Computed values

compound	space group	system	theory	remark	result	expt.
In2Ga2PAs3	Fmm2, #42	neutral indium vacancy, 32-atom cell, from the pure elements	MACE-MPA-0 (machine-learned potential)	-	formation energy E_f 2.24 eV	-
Y2Sc3In2N7	I4mm, #107	-	LDA	doubtful: it includes the strain energy of another functional's geometry	formation energy per atom -1.76 eV/atom	-
Sc2Se	Pnma, #62	-	PET-OMat-S (machine-learned potential)	-	formation energy per atom -1.01 eV/atom	-
RbHgSbSe3 (001)	P21/c, #14	8.4 Å film	r²SCAN	-	calculated band gap 1.82 eV	bulk RbHgSbSe3 (P21/c): band gap 1.7 eV (powder, diffuse reflectance)